Calculated properties

Formula & Space group & Case & Theory & Remark & Result & experimental value \\
\hline
Sr$_2$SSe & R3m, #160 & - & HSE06 & - & computed energy band gap 3.3 eV & - \\
LiSc$_2$BiO$_6$ & R3, #146 & - & PBEsol & - & static dielectric constant 17 & - \\
Rh$_3$Cd & P6$_3$/mmc, #194 & - & PET-MAD-S 1.6 (machine-learned potential) & - & G$_{VRH}$ 21.94 GPa; Young's modulus (Voigt–Reuss–Hill average) 63.29 GPa; stiffness matrix element C11 202.9 GPa; stiffness matrix element C12 197.3 GPa; stiffness matrix element C13 130.1 GPa; stiffness matrix element C33 332.8 GPa & - \\
CoBiS & Pmn21 & +1.5% biaxial strain in the (010) plane & PBEsol & without LO-TO splitting & highest phonon wavenumber at q = 0 (without LO–TO splitting) 328 cm^-1 & - \\
RhPd$_5$ & P4/mmm, #123 & (100)-plane biaxial strain: -3%, cell clamped out of plane & TM & - & mean density of states in a window of roughly ±0.2 eV centred on E$_F$ 1.832 states/eV per atom; E$_{strain}$ 43.77 meV atom⁻¹; average in-plane stress (tensile positive) -17.23 GPa & - \\
CaMgTl$_2$Cl$_6$ & R-3, #148 & - & DSH & - & computed energy band gap 6.6 eV & - \\
AlSb & F-43m & -3% uniaxial strain along [111] & PET-OMat-S (machine-learned potential) & - & average volume per atom 30 Å^3/atom & unstrained AlSb (F-43m): volume = 28.86 Å³/atom (diffraction) \\
AuAlS$_2$ & Ibam, #72 & - & PET-OMat-S+D3(BJ) (machine-learned potential) & - & G$_{VRH}$ 16.92 GPa; Young's modulus (Voigt–Reuss–Hill average) 43.14 GPa; energy difference ΔE with respect to the R-3m phase 61.34 meV atom⁻¹; Poisson's ratio from the Hill-averaged bulk and shear moduli 0.275 & - \\